DFT results

Formula & Space group & Case & lab value & Functional & Remark & Result \\
\hline
In₂NP & Cm & neutral oxygen at an interstitial site (Oᵢ), 36-atom cell, from the pure elements & - & DFT-r2SCAN & - & formation energy -1.53 eV \\
Rb₃MnH₅ (rubidium manganese hydride) & I4/mcm & neutral vacancy on the hydrogen sublattice (V(H)) (1-fold site), 36-atom cell, from the pure elements & - & DFT-PBEsol & not the ground state & formation energy 1.10 eV \\
SrMgAu₂Ge₂ (strontium magnesium gold germanide) & P3̄m1 & (112̄0) surface, 8.9 Å film & - & TM & - & work function 3.84 eV \\
CdMn₂Br₆ (cadmium manganese bromide) & P3̄1m & free-standing 2D crystal, 2 layers & - & r²SCAN+rVV10 & - & electron effective mass 1.28 m_e \\
SmScSi & I4/mmm & (100) surface, 8.5 Å film & - & DFT-PBEsol & - & surface energy 1.16 J/m2 \\
Ba₃YHf₂O₉ (barium yttrium hafnium oxide) & P3̄m1 & potassium on the barium site (K(Ba)) (site 1 of 2), 11.1% K & - & DFT-r2SCAN & - & lattice constant a 6.020 Å; lattice constant c 7.369 Å; mean distance from the doped site to its 12 nearest neighbours 3.076 Å; change in volume per atom -0.131 % \\
TiV₂MoSi₂ (titanium vanadium molybdenum silicide) & Pm & - & - & DFT-HSE06 & - & volume 13.8 Å³/atom \\
Ta₃Nb₃AsP₅ & P1 & hafnium on the tantalum site (Hf(Ta)) (next to 4 As and 2 P), 1 in 12 & - & DFT-HSE06 & - & substitution energy -0.30 eV \\
Sr₂ScNbO₆ (strontium scandium niobium oxide) & C2/m & - & - & DFT-PBEsol & - & calculated widest gap near the Fermi level 3.019 eV; calculated gap between filled and empty levels 3.019 eV \\
Fe₂Ge₃ (iron germanide) & P4̄c2 & neutral vacancy on the germanium sublattice (V(Ge)) (4-fold site), 40-atom cell, Ge-rich & - & DFT-r2SCAN & doubtful: the cells may be in different spin or electronic states, so their differences needn't come from the stated change & formation energy 0.46 eV \\
Al₁₂Si (aluminum silicide) & Im3̄ & (001) surface, 3.8 Å film & - & PET-OMat-S (machine-learned potential) & - & surface energy 0.87 J/m2 \\
IrB & Cmcm & (100) surface, 6.0 Å film & - & DFT-PBEsol & - & density of states within about 0.2 eV of the Fermi level 0.441 states/eV per atom \\
CaAl₂As₂ (calcium aluminum arsenide) & R3̄m & neutral arsenic on the aluminum site (As(Al)), 65-atom cell & - & r²SCAN+D4 & - & calculated widest gap near the Fermi level 0.539 eV; calculated gap between filled and empty levels 0.539 eV \\
WMo₄Se₁₀ (tungsten molybdenum selenide) & Cm & bromine on the selenium site (Br(Se)) (site 2 of 10), 1 in 20 & undoped Mo0.8W0.2Se2 (alloy, P63/mmc): smallest direct gap = 1.55 eV (single crystal, 300 K, A exciton transition energy, exciton binding not added, piezoreflectance) & HSE06+D3(BJ) & - & calculated widest gap near the Fermi level 1.235 eV; calculated gap between filled and empty levels 0.000 eV \\
InGa₄Al₂As₇ (indium gallium aluminum arsenide) & R3m & neutral aluminum on the arsenic site (Al(As)) (site 5 of 7), 42-atom cell & - & DFT-r2SCAN & doubtful: the moment doesn't fit the electron count, so bands are partly filled on this k-mesh & net spin moment of the cell 1 μB; largest spin moment on one atom 0.125 μB \\
RaBe2P2 & I4/mmm & (100) surface, 5.6 Å film & - & DFT-r2SCAN & - & ionization potential 3.89 eV \\
Cs₂HfBr₂Cl₃I & Fmm2 & - & - & DFT-PBEsol & - & hole mass (harmonic mean over directions) 0.751 m_e; shear modulus (Hill average) 5.79 GPa; Young's modulus (Hill average) 14.64 GPa; highest zone-centre vibration of the computed cell 301.9 cm⁻¹; energy of mixing from Cs2HfBr5I and Cs2HfCl5I in the I4mm structure 1.813 meV/atom; Poisson's ratio (Hill average) 0.264 \\
Sr₃V₂O₈ (strontium orthovanadate) & R3̄m & aluminum on the vanadium site (Al(V)), 25% Al & - & DD-r²SCANH & - & net spin moment of the cell 2 μB \\
Au₄In₂Sb (gold indium antimonide) & P2₁/m & neutral vacancy on the gold sublattice (V(Au)) (7-fold site), 28-atom cell & - & DFT-r2SCAN & - & mean outward shift of the defect site's first shell of neighbours -0.099 Å; largest shift of a host atom 0.324 Å \\
HfTa₂VC₃ (hafnium tantalum vanadium carbide) & R3m & neutral hafnium on the vanadium site (Hf(V)), 28-atom cell & - & DFT-r2SCAN & - & density of states within about 0.4 eV of the Fermi level 0.499 states/eV per atom \\
calcium metagermanate perovskite & Pnma & indium on the germanium site (In(Ge)), 1 in 8 & - & DFT-PBEsol & - & calculated widest gap near the Fermi level 2.491 eV; calculated gap between filled and empty levels 0.000 eV \\
intermetallic TaTi₅In₂ & I4/mmm & - & - & r²SCAN+rVV10+SOC & - & formation energy -0.17 eV/atom \\
Mo₃Sb (molybdenum antimonide) & Pm3̄n & - & - & DFT-PBEsol & - & volume 16.2 Å³/atom \\
Pb₃O₄ (trilead tetraoxide) & Pbam & (100) surface, 17.0 Å film & - & HISS & - & ionization potential 6.94 eV \\
USb₂O₆ & C2/m & free-standing 2D crystal, 1 layer & - & r²SCAN+D4 & - & electron affinity 4.16 eV \\
Sb₁₀Se₃ & R3̄m & - & - & rVV10 & - & density of states within about 0.4 eV of the Fermi level 0.173 states/eV per atom \\
Y5IrZn4 & P4/mmm & - & - & SevenNet-l3i5 (machine-learned potential) & - & shear modulus (Hill average) 25.01 GPa; Young's modulus (Hill average) 66.92 GPa; elastic constant C11 95.90 GPa; elastic constant C12 57.44 GPa; elastic constant C13 55.08 GPa; elastic constant C33 92.20 GPa \\
Bi₂OS₂ & P4/nmm & - & optical gap = 0.99 eV (from a Tauc plot that assumes a direct transition, at an unstated temperature, by diffuse reflectance, on a powder) & DD-RSH-CAM & - & calculated widest gap near the Fermi level 1.287 eV; calculated gap between filled and empty levels 1.287 eV \\
intermetallic CoRu₃Ni₃ & Imm2 & - & - & PET-OMat-S (machine-learned potential) & - & formation energy 0.13 eV/atom \\
Ti₄SnBiN₂ (titanium tin bismuth nitride) & P6̄m2 & neutral vacancy on the nitrogen sublattice (V(N)), 32-atom cell & - & DFT-r2SCAN & - & density of states within about 0.4 eV of the Fermi level 0.644 states/eV per atom \\
NpNi₂Ge₂ (neptunium nickel germanide) & I4/mmm & (100) surface, 4.0 Å film & - & DFT-r2SCAN & not the ground state & density of states within about 0.2 eV of the Fermi level 0.702 states/eV per atom; spin polarisation near the Fermi level 6.74 %; largest spin moment on one atom 3.944 μB \\
intermetallic Co₂Pt & - & (001) slab, about 11 Å thick, with Fe for the outermost Co & - & HISS & doubtful: the cells may be in different spin or electronic states, so their differences needn't come from the stated change & magnetic moment 1.76 μB/atom \\